Formula; Symmetry; Theory; Result; measured
YbAs; Fm-3m; vdW-DF-cx; spin magnetic moment of Yb 0.00 μ_B; ordered moment = 0.85 μB (rock salt, for Yb, earlier experiment)
ytterbium phosphate; No. 141; rev-vdW-DF2; spin magnetic moment of Yb 0.81 μ_B; -
monoclinic potassium ytterbium tungstate; -; PBE+D3; spin magnetic moment of Yb 0.85 μ_B; -
K6P5S20Yb3; No. 15; DFT (PBEsol); spin magnetic moment of Yb 0.60 μ_B; -
Fe2O4Yb; No. 166; BLYP; "spin magnetic moment of Yb 0.47 μ_B; spin magnetic moment of Fe 3.34 μ_B; spin magnetic moment of O 0.17 μ_B"; -
ytterbium phosphide; No. 225; revPBE+D3; spin magnetic moment of Yb 0.00 μ_B; ordered moment = 0.79 μB (for Yb)